Computed values

| Crystal | Space group | Case | Functional | Remark | Calculated bandgap [eV] | observed |
|---|---|---|---|---|---|---|
| Zr4PtZn | - | (100) film, about 11 Å thick ({001} on the underlying tetragonal axes) | WC | - | 0.00 | - |
| rock salt AgCl(110) surface | Fm3̄m | 15.4 Å thick film | PW91 | - | 0.93 | bulk AgCl (Fm-3m): band gap = 3.2 eV (indirect) |
| ordered Ge₀.₅Si₀.₅O₂ | P2₁/c | - | HSE06@PBE | - | 4.57 | - |
| ordered PbS₀.₅Se₀.₅(112̄0) surface | R3̄m | 4.3 Å thick film | DFT (PBEsol) | - | 1.66 | bulk PbS0.5Se0.5 (alloy, Fm-3m): band gap = 0.33 eV (300 K) |
| RuMg₃C₄(100) surface | Immm | 8.5 Å thick film | DFT (PBEsol) | - | 0.00 | - |
| V₃B₂(100) surface | P4/mbm | 11.5 Å thick film | DFT (r2SCAN) | - | 0.00 | bulk V3B2 (P4/mbm): band gap = 0 eV (metallic, no gap) |
| TiO2 | - | (100) film, about 14 Å thick, with S for the outermost O | DFT (PBE) | doubtful: the gap is so narrow that the bands may be crossed or inverted | 0.14 | - |
| ZrAlC2 | P4/mmm | (110) surface, 9.1 Å film | DFT-LDA | - | 0.00 | - |
| CdCl2-type CdBr₂ | - | isolated sheet, 1L | hybrid DFT (HSE06) | - | 4.52 | bulk CdBr2 (R-3m): optical gap = 4.96 eV (lowest exciton absorption band) |
| VTa₃Se₈ | C2/m | isolated sheet, layer count 2 | DFT-LDA | - | 0.00 | - |
| ordered Ta₀.₅Nb₀.₅C(112̄0) surface | P6̄m2 | 3.7 Å thick film | PBEsol+SOC | - | 0.00 | - |
| ZnBeO₂(112̄0) surface | P3m1 | 7.4 Å thick film | HSE06@PBE | - | 4.24 | - |
| Al₂LiNaO₄(010) surface | C2/m | 5.7 Å thick film | HSE06@PBE | - | 5.21 | - |
| InLa₆Mg(010) surface | Cm | 9.4 Å thick film | DFT (PBE) | - | 0.00 | - |
| α-quartz SiO₂(0001) surface | - | 5.5 Å thick film | HSE06@PBE | - | 5.43 | bulk SiO2 (quartz, P3121): band gap = 9.0 eV (approximate) |
| ordered W₀.₅Mo₀.₅Te₂ | Pmn2₁ | isolated sheet, layer count 3 | optB88-vdW | - | 0.00 | - |
| α-cristobalite-like CO2 | P41212 | (101) surface, 9.9 Å film | HSE03 | - | 6.37 | - |
| GeSb₂Se₂Te₂ | R3m | - | rev-vdW-DF2 | doubtful | 0.15 | - |
| Mg₃SiGe₂N₆ | P31m | - | HSE06@PBE | - | 1.86 | - |
| Ga₂In₃P₄As(112̄0) surface | R3m | 8.2 Å thick film | DFT-LDA | - | 1.29 | - |
| Zn₂CdPtSc₂ | Amm2 | - | DFT (PBEsol) | - | 0.00 | - |
| Ga2TeSe | P3m1 | sheet, 1 layer | PBE+D3 | - | 1.24 | GaTe0.5Se0.5 (alloy, monoclinic, C2/m): band gap = 1.8 eV (nanostructure, photoluminescence) |
| PtPd(100) surface | P4/nmm | 4.1 Å thick film | DFT (r2SCAN) | - | 0.00 | - |
| ZrGeO4 | I41/a | - | DFT (PBE) | - | 3.73 | - |